{"formula": "wurtzite GaN", "sg": "P63mc", "case": "on the lattice of AlN", "experimental value": "unstrained GaN (wurtzite, P63mc): band gap 3.5 eV", "xc": "RPBE", "calculated E_g (direct) [eV]": 2.532}
{"formula": "cubic AlZr3N", "sg": "Pm-3m, #221", "xc": "optB88-vdW", "remark": "doubtful: it includes the strain energy of another functional's geometry", "heat of formation [eV/atom]": -0.96}
{"formula": "rhombohedral NiRuSi4", "sg": "R-3m, #166", "xc": "DFT-PBE", "average DOS within approximately ±0.2 eV of the Fermi level [states/eV per atom]": 0.351}
{"formula": "orthorhombic Ir3RuSi8", "sg": "Cmmm, #65", "xc": "DFT-PBEsol", "heat of formation [eV/atom]": -0.48}
{"formula": "VOTe", "sg": "Cmmm", "xc": "DFT-PBEsol", "net spin moment [μB/atom]": 0.44}
{"formula": "trigonal MoNbN2", "sg": "P-3m1, #164", "case": "sheared by +3% between the [1-100] and [0001] axes", "xc": "DFT-PBEsol", "mean distance to the closest neighbouring atom [Å]": 2.158, "minimum first-shell distance around Nb [Å]": 2.174, "longest center-to-vertex distance in the Nb coordination polyhedron [Å]": 2.223}
{"formula": "tetragonal Pd7Co2Fe3", "sg": "P-4m2, #115", "xc": "MACE-MPA-0 (machine-learned potential)", "bulk modulus K [GPa]": 176}
{"formula": "rhombohedral NiMnPtPdCo2Fe2", "sg": "R3m, #160", "case": "at a pressure of 12 GPa", "xc": "DFT-PBE", "relative change in volume ΔV/V_0 [%]": -8.826}
{"formula": "hexagonal AlIn2ScO6", "sg": "P-6m2, #187", "xc": "HSEsol", "calculated E_gap [eV]": 3.53}
{"formula": "tetragonal AlNi6Pd", "sg": "P4/mmm, #123", "case": "+0.8% (001) biaxial strain", "xc": "PET-OMat-S (machine-learned potential)", "volume per atom [Å³ per atom]": 11.7}
{"formula": "rhombohedral CdSrF4", "sg": "R-3m, #166", "xc": "DFT-PBE", "elastic stiffness c33 [GPa]": 110.2, "elastic stiffness c44 [GPa]": 35.97, "ν (Hill average)": 0.343, "v_L (polycrystal) [km s⁻¹]": 4.819, "v_t (polycrystal) [km s⁻¹]": 2.354, "Debye temperature from elastic wave velocities [K]": 316.7}
{"formula": "orthorhombic ZrO2", "sg": "Pca21, #29", "case": "-2% (001) biaxial strain", "xc": "DFT-PBEsol", "elastic strain energy [meV atom⁻¹]": 13.59, "mean in-plane stress (negative in compression) [GPa]": -9.560}
{"formula": "tetragonal CoMn", "sg": "P4/mmm, #123", "case": "-2% (110) biaxial strain", "xc": "DFT-PBEsol", "lattice strain perpendicular to the (110) planes [%]": 1.998}
{"formula": "fcc Co", "experimental value": "bulk modulus 182 GPa (300 K)", "xc": "optB86b-vdW", "bulk modulus K [GPa]": 234}
{"formula": "LaPtNiSi2", "sg": "I4mm", "xc": "DFT (LDA)", "average DOS within approximately ±0.2 eV of the Fermi level [states/eV per atom]": 0.432}
{"formula": "hexagonal Pd3Co3Sc2", "sg": "P63/mmc, #194", "xc": "DFT-PBE", "maximum local spin moment [Bohr magnetons]": 1.500}
{"formula": "α-WO3", "sg": "P4/nmm, #129", "xc": "DFT-PBE", "remark": "without LO-TO splitting", "ω_max(Γ) [cm⁻¹]": 1011}
{"formula": "rutile MgF2", "sg": "P42/mnm, #136", "case": "-2% (001) biaxial strain", "experimental value": "unstrained MgF2 (P42/mnm): static permittivity 5.5", "xc": "DFT-PBE", "low-frequency dielectric constant": 5.4}
{"formula": "orthorhombic ZnCdTe2", "sg": "Pmm2, #25", "xc": "DFT-PBEsol", "hole effective mass (harmonic mean over directions) [m_e]": 0.151}
{"formula": "hexagonal SnCo4P", "sg": "P-6m2, #187", "case": "at a pressure of 4 GPa", "xc": "DFT-PBE", "calculated E_gap [eV]": 0.00}
{"formula": "IrAg2NiAl4", "sg": "Pmm2", "xc": "DFT-PBEsol", "heat of formation [eV/atom]": -0.42}
{"formula": "Co4B3", "sg": "C2/c", "case": "at 2.5 GPa", "xc": "DFT-PBEsol", "spin polarization around the Fermi energy [%]": -18.16, "maximum local spin moment [Bohr magnetons]": 0.231}
{"formula": "Ba2ScNbO6", "sg": "P4/mmm", "xc": "DFT-PBE", "heat of formation [eV/atom]": -3.28}
{"formula": "MgCdSn2O6", "sg": "R3", "xc": "DFT-r2SCAN", "hole effective mass (harmonic mean over directions) [m_e]": 2.188}